| Crystal | Symmetry | Method | Remark | Result | experiment |
|---|---|---|---|---|---|
| AgCuF6 (silver copper fluoride) | R-3 | SevenNet-0 (machine-learned potential) | - | elastic tensor component C44 22.61 GPa; Poisson's ratio νH in the Hill approximation 0.228; longitudinal sound velocity vl (polycrystalline) 3.067 km s⁻¹; transverse wave speed cT in a polycrystalline solid 1.821 km s⁻¹; θD from the mean sound velocity 244.7 K | - |
| Zn5S3Te2 | R3m | PET-OMAD-S (machine-learned potential) | - | elastic tensor component C44 23.55 GPa; Poisson's ratio νH in the Hill approximation 0.308; longitudinal sound velocity vl (polycrystalline) 4.414 km s⁻¹; transverse wave speed cT in a polycrystalline solid 2.326 km s⁻¹; θD from the mean sound velocity 274.0 K | - |
| CsCl3 (cesium chloride) | R-3m | MACE-MPA-0 (machine-learned potential) | - | elastic tensor component C44 5.54 GPa; Poisson's ratio νH in the Hill approximation 0.274; longitudinal sound velocity vl (polycrystalline) 2.638 km s⁻¹; transverse wave speed cT in a polycrystalline solid 1.472 km s⁻¹; θD from the mean sound velocity 148.9 K | - |
| Ba2ZrSnO6 (barium zirconium tin oxide) | I4/m | PET-OMAD-S (machine-learned potential) | - | elastic tensor component C44 84.84 GPa; Poisson's ratio νH in the Hill approximation 0.253; longitudinal sound velocity vl (polycrystalline) 6.346 km s⁻¹; transverse wave speed cT in a polycrystalline solid 3.651 km s⁻¹; θD from the mean sound velocity 497.2 K | - |
| Ti4MoAl intermetallic | P4/mmm | PET-MAD-S 1.6 (machine-learned potential) | doubtful: the cell is unstable against strain in DFT | elastic tensor component C44 39.55 GPa; Poisson's ratio νH in the Hill approximation 0.361; longitudinal sound velocity vl (polycrystalline) 5.673 km s⁻¹; transverse wave speed cT in a polycrystalline solid 2.648 km s⁻¹; θD from the mean sound velocity 348.3 K | - |
| Ge1 Si7 Ta2 W2 | I4mm | PET-MAD-S 1.6 (machine-learned potential) | - | elastic tensor component C44 180.7 GPa; Poisson's ratio νH in the Hill approximation 0.163; longitudinal sound velocity vl (polycrystalline) 6.204 km s⁻¹; transverse wave speed cT in a polycrystalline solid 3.937 km s⁻¹; θD from the mean sound velocity 535.2 K | - |
| chalcopyrite copper gallium selenide | - | DFT (PBEsol) | - | elastic tensor component C44 42.13 GPa; Poisson's ratio νH in the Hill approximation 0.310; longitudinal sound velocity vl (polycrystalline) 4.460 km s⁻¹; transverse wave speed cT in a polycrystalline solid 2.340 km s⁻¹; θD from the mean sound velocity 280.1 K | Debye temperature 262 K (calorimetric, specific heat) |
| YAgCu intermetallic | I4mm | PET-OMAD-S (machine-learned potential) | - | elastic tensor component C44 34.25 GPa; Poisson's ratio νH in the Hill approximation 0.338; longitudinal sound velocity vl (polycrystalline) 4.091 km s⁻¹; transverse wave speed cT in a polycrystalline solid 2.024 km s⁻¹; θD from the mean sound velocity 254.4 K | - |
| HfTiMoZn | F-43m | hybrid DFT (HSE06) | - | elastic tensor component C44 45.87 GPa; Poisson's ratio νH in the Hill approximation 0.367; longitudinal sound velocity vl (polycrystalline) 4.669 km s⁻¹; transverse wave speed cT in a polycrystalline solid 2.140 km s⁻¹; θD from the mean sound velocity 279.8 K | - |
| Mg4PtZnGe2 (magnesium platinum zinc germanide) | P-6m2 | PET-OMat-S (machine-learned potential) | - | elastic tensor component C44 27.43 GPa; Poisson's ratio νH in the Hill approximation 0.328; longitudinal sound velocity vl (polycrystalline) 4.299 km s⁻¹; transverse wave speed cT in a polycrystalline solid 2.176 km s⁻¹; θD from the mean sound velocity 273.5 K | - |
| Sr4CaS5 (strontium calcium sulfide) | I4/mmm | SevenNet-l3i5+D3(BJ) (machine-learned potential) | - | elastic tensor component C44 22.05 GPa; Poisson's ratio νH in the Hill approximation 0.268; longitudinal sound velocity vl (polycrystalline) 5.198 km s⁻¹; transverse wave speed cT in a polycrystalline solid 2.927 km s⁻¹; θD from the mean sound velocity 327.1 K | - |
| TiV2Au intermetallic | F-43m | DFT (PBEsol) | - | elastic tensor component C44 43.13 GPa; intraband plasma frequency ωp (isotropic average) 3.728 eV; direction-averaged ρλ 8.912 10⁻¹⁶ Ω m²; Poisson's ratio νH in the Hill approximation 0.391; longitudinal sound velocity vl (polycrystalline) 4.934 km s⁻¹; transverse wave speed cT in a polycrystalline solid 2.085 km s⁻¹ | - |
| Li2TlBiBr6 (lithium thallium bismuth bromide) | R-3 | PET-OMat-S (machine-learned potential) | - | elastic tensor component C44 4.60 GPa; Poisson's ratio νH in the Hill approximation 0.291; longitudinal sound velocity vl (polycrystalline) 2.196 km s⁻¹; transverse wave speed cT in a polycrystalline solid 1.192 km s⁻¹; θD from the mean sound velocity 121.3 K | - |
| TaPtZn2 | P4mm | PET-OMat-S (machine-learned potential) | - | elastic tensor component C44 91.51 GPa; Poisson's ratio νH in the Hill approximation 0.298; longitudinal sound velocity vl (polycrystalline) 4.086 km s⁻¹; transverse wave speed cT in a polycrystalline solid 2.193 km s⁻¹; θD from the mean sound velocity 292.8 K | - |
| B2NP | R3m | PET-OMat-S (machine-learned potential) | - | elastic tensor component C44 175.3 GPa; Poisson's ratio νH in the Hill approximation 0.183; empirical Vickers hardness estimate 26.10 GPa; longitudinal sound velocity vl (polycrystalline) 11.88 km s⁻¹; transverse wave speed cT in a polycrystalline solid 7.397 km s⁻¹; θD from the mean sound velocity 1178 K | - |
| Hf2Zr2O (hafnium zirconium oxide) | P4/mmm | MACE-MPA-0 (machine-learned potential) | - | elastic tensor component C44 81.51 GPa; Poisson's ratio νH in the Hill approximation 0.304; longitudinal sound velocity vl (polycrystalline) 4.572 km s⁻¹; transverse wave speed cT in a polycrystalline solid 2.428 km s⁻¹; θD from the mean sound velocity 305.0 K | - |
| LaYCd2 intermetallic | Fm-3m | DFT (PBEsol) | - | elastic tensor component C44 33.46 GPa; intraband plasma frequency ωp (isotropic average) 2.934 eV; direction-averaged ρλ 14.67 10⁻¹⁶ Ω m²; Poisson's ratio νH in the Hill approximation 0.340; longitudinal sound velocity vl (polycrystalline) 3.428 km s⁻¹; transverse wave speed cT in a polycrystalline solid 1.690 km s⁻¹ | - |
| Hf3Zn2Ga intermetallic | P-3m1 | PET-OMat-S (machine-learned potential) | - | elastic tensor component C44 21.41 GPa; Poisson's ratio νH in the Hill approximation 0.412; longitudinal sound velocity vl (polycrystalline) 3.519 km s⁻¹; transverse wave speed cT in a polycrystalline solid 1.363 km s⁻¹; θD from the mean sound velocity 175.0 K | - |
| Ba2TiTaO6 (barium titanium tantalum oxide) | P4/mmm | MACE-MPA-0 (machine-learned potential) | - | elastic tensor component C44 88.33 GPa; Poisson's ratio νH in the Hill approximation 0.256; longitudinal sound velocity vl (polycrystalline) 6.037 km s⁻¹; transverse wave speed cT in a polycrystalline solid 3.458 km s⁻¹; θD from the mean sound velocity 477.4 K | - |
| Sc4Zn3Si (scandium zinc silicide) | R-3m | PET-MAD-S 1.6 (machine-learned potential) | - | elastic tensor component C44 36.94 GPa; Poisson's ratio νH in the Hill approximation 0.272; longitudinal sound velocity vl (polycrystalline) 5.434 km s⁻¹; transverse wave speed cT in a polycrystalline solid 3.043 km s⁻¹; θD from the mean sound velocity 383.1 K | - |
| InYO2 (indium yttrium oxide) | R-3m | SevenNet-l3i5 (machine-learned potential) | - | elastic tensor component C44 18.62 GPa; Poisson's ratio νH in the Hill approximation 0.330; longitudinal sound velocity vl (polycrystalline) 4.729 km s⁻¹; transverse wave speed cT in a polycrystalline solid 2.382 km s⁻¹; θD from the mean sound velocity 308.2 K | - |
| Pb3Zn2S5 | R-3m | PET-OMAD-S (machine-learned potential) | - | elastic tensor component C44 30.99 GPa; Poisson's ratio νH in the Hill approximation 0.380; longitudinal sound velocity vl (polycrystalline) 3.616 km s⁻¹; transverse wave speed cT in a polycrystalline solid 1.593 km s⁻¹; θD from the mean sound velocity 193.2 K | - |
| TiTaRe2Mo4 intermetallic | R-3m | PET-MAD-S 1.6 (machine-learned potential) | - | elastic tensor component C44 91.70 GPa; Poisson's ratio νH in the Hill approximation 0.305; longitudinal sound velocity vl (polycrystalline) 4.892 km s⁻¹; transverse wave speed cT in a polycrystalline solid 2.591 km s⁻¹; θD from the mean sound velocity 345.2 K | - |
| HfPd2Ag intermetallic | P4/mmm | DFT (PBEsol) | - | elastic tensor component C44 74.02 GPa | - |
| CoRh3Sn8 intermetallic | P422 | MACE-MPA-0 (machine-learned potential) | - | elastic tensor component C44 29.25 GPa; Poisson's ratio νH in the Hill approximation 0.315; longitudinal sound velocity vl (polycrystalline) 4.294 km s⁻¹; transverse wave speed cT in a polycrystalline solid 2.230 km s⁻¹; θD from the mean sound velocity 274.9 K | - |
| RbCdInCl6 (rubidium cadmium indium chloride) | P312 | SevenNet-l3i5 (machine-learned potential) | - | elastic tensor component C44 4.19 GPa; Poisson's ratio νH in the Hill approximation 0.364; longitudinal sound velocity vl (polycrystalline) 2.597 km s⁻¹; transverse wave speed cT in a polycrystalline solid 1.202 km s⁻¹; θD from the mean sound velocity 126.4 K | - |
| SrS3 | P-421m | BEEF-vdW | - | elastic tensor component C44 15.62 GPa; Poisson's ratio νH in the Hill approximation 0.261; longitudinal sound velocity vl (polycrystalline) 4.347 km s⁻¹; transverse wave speed cT in a polycrystalline solid 2.474 km s⁻¹; θD from the mean sound velocity 286.1 K | - |
| Pt5AlGe (platinum aluminum germanide) | P4/mmm | PET-OMat-S (machine-learned potential) | - | elastic tensor component C44 89.05 GPa; Poisson's ratio νH in the Hill approximation 0.338; longitudinal sound velocity vl (polycrystalline) 4.230 km s⁻¹; transverse wave speed cT in a polycrystalline solid 2.091 km s⁻¹; θD from the mean sound velocity 277.6 K | - |
| AlLaSn intermetallic | I4/mmm | SevenNet-0 (machine-learned potential) | - | elastic tensor component C44 17.64 GPa; Poisson's ratio νH in the Hill approximation 0.347; longitudinal sound velocity vl (polycrystalline) 3.984 km s⁻¹; transverse wave speed cT in a polycrystalline solid 1.926 km s⁻¹; θD from the mean sound velocity 215.6 K | - |
| TiAl2Si2 (titanium aluminum silicide) | P-3m1 | PET-MAD-S 1.6 (machine-learned potential) | - | elastic tensor component C44 62.74 GPa; Poisson's ratio νH in the Hill approximation 0.384; longitudinal sound velocity vl (polycrystalline) 6.936 km s⁻¹; transverse wave speed cT in a polycrystalline solid 3.015 km s⁻¹; θD from the mean sound velocity 395.4 K | - |
| Sc2RuNi intermetallic | Fm-3m | DFT (PBEsol) | - | elastic tensor component C44 61.97 GPa; intraband plasma frequency ωp (isotropic average) 4.221 eV; direction-averaged ρλ 14.77 10⁻¹⁶ Ω m²; Poisson's ratio νH in the Hill approximation 0.312; longitudinal sound velocity vl (polycrystalline) 5.742 km s⁻¹; transverse wave speed cT in a polycrystalline solid 3.002 km s⁻¹ | - |
| Ge4 Si3 Sn5 | P3m1 | GFN1-xTB (tight binding) | - | elastic tensor component C44 17.04 GPa; Poisson's ratio νH in the Hill approximation 0.358; empirical Vickers hardness estimate 2.756 GPa; longitudinal sound velocity vl (polycrystalline) 4.098 km s⁻¹; transverse wave speed cT in a polycrystalline solid 1.925 km s⁻¹; θD from the mean sound velocity 214.5 K | - |